When Al (Fm-3m) is measured, the bulk modulus is 75 GPa (pure, soft). At the PET-OMAD-S (machine-learned potential) level, Al [No. 225] shows a K0 of 82 GPa.

In the lab, PbCu2O2 (C2/c) shows a volume of 15.08 Å³/atom (diffraction). At the r2SCAN+rVV10 level, PbCu2O2 [No. 141] shows a volume per atom of 15 Å³/atom.

According to rSCAN, Ta2NbC3 [No. 71] (remark: doubtful: it includes the strain energy of another functional's geometry) has a formation energy from the elements of -0.7 eV per atom.

At the mBEEF level, LiAu2Sn [No. 225] shows a density of states within about 0.2 eV of the Fermi energy of 0.264 states/eV per atom.